* monoclinic Mo2O4Zn (C2/c, #15): r²SCAN bulk modulus 190 GPa
* Y12Bi3RhSe8 (C2/m): r²SCAN bulk modulus 66 GPa
* TaMoC (P4/nmm): r²SCAN bulk modulus 292 GPa
* orthorhombic Au2Hf2OsTa2Ti (Pmma, #51): GGA-PBEsol bulk modulus 190 GPa
* monoclinic CO3Sc4 (C2/m, #12): r²SCAN bulk modulus 182 GPa
* UN (R-3m): r²SCAN bulk modulus 189 GPa [experiment: UN (Fm-3m): bulk modulus 203 GPa]
* cubic NNi2Zr4 (Fd-3m, #227): r²SCAN bulk modulus 155 GPa
* Ti6N7 (P-3m1): r²SCAN+rVV10 bulk modulus 292 GPa
* tetragonal AgAlCd2O4 (I-4, #82): r²SCAN bulk modulus 119 GPa
* RbF (P63/mmc): r²SCAN+rVV10 bulk modulus 33 GPa [experiment: RbF (Fm-3m): bulk modulus 28 GPa (single crystal, from single-crystal elastic constants)]
* monoclinic B3O8Tc (P21, #4): r²SCAN+rVV10 bulk modulus 18 GPa
* cubic thallous sulfide (Tl2S) (Fd-3m, #227): r²SCAN+rVV10 bulk modulus 18 GPa
* monoclinic Ag24Pd11Sb (Cm, #8): r²SCAN bulk modulus 122 GPa
* monoclinic N3O2P2Sc (P21/c, #14): r²SCAN bulk modulus 149 GPa
* trigonal Cd2MgP2 (P-3m1, #164): r²SCAN+rVV10 bulk modulus 69 GPa
* monoclinic GeTa2Te4 (P21/c, #14): r²SCAN+rVV10 bulk modulus 40 GPa